First-principles data

Tersoff (force field) gives GeSi3 in P2_1/m (at 3 GPa) (remark: without LO-TO splitting) an ω_max(Γ) of 550 1/cm. As measured, Si0.75Ge0.25 (diamond-type random alloy, Fd-3m) has a highest zone-centre phonon of 502 cm⁻¹ (film, 300 K, Raman scattering).
RPBE predicts that NaAgClBr in R3m (-0.75% biaxial strain in the (0001) plane) has a strain energy of 0.280 meV per atom and an average in-plane stress (tensile positive) of -0.230 GPa.
GGA-PBE gives LaPb2TaO6 in R-3 (R-3 order with 64% unlike pairs) a theoretical density of 8.512 g cm⁻³, an avg. NN distance rNN of 2.149 angstrom, a length of lattice vector a of 6.230 angstrom and a length of lattice vector c of 28.91 angstrom.
r²SCAN predicts that orthorhombic Ba2LaCu3O7 (-1% biaxial strain in the (001) plane) has an average DOS within approximately ±0.4 eV of the Fermi level of 0.316 states/eV per atom and an average in-plane stress (tensile positive) of -2.896 GPa.